{"formula": "Ba2SrSn3O9", "sg": "Cmmm, No. 65", "xc": "MACE-MPA-0 (machine-learned potential)", "minimum optical phonon frequency ω_min at the Γ point (imaginary modes negative) [cm^-1]": 45.62}
{"formula": "wurtzite InAs", "sg": "P63mc", "case": "+1% biaxial strain in the (0001) plane", "xc": "SevenNet-0 (machine-learned potential)", "energy relative to the unstrained structure [meV/atom]": 1.251, "average of the two in-plane principal stresses (tension taken as positive) [GPa]": 0.658}
{"formula": "TaVO5", "sg": "Pm", "case": "at 6 GPa", "xc": "PBE", "mean atomic volume [Å3/atom]": 12.0, "measured": "TaVO5 (Pnma) at ambient pressure: volume 16.19 Å³/atom (diffraction)"}
{"formula": "W2AlN", "sg": "P63/mmc", "case": "-3% biaxial strain in the (11-20) plane, other dimensions held", "xc": "PBE", "density of states within about 0.2 eV of the Fermi energy [states/eV per atom]": 0.490, "energy relative to the unstrained structure [meV/atom]": 45.26, "average of the two in-plane principal stresses (tension taken as positive) [GPa]": -19.56}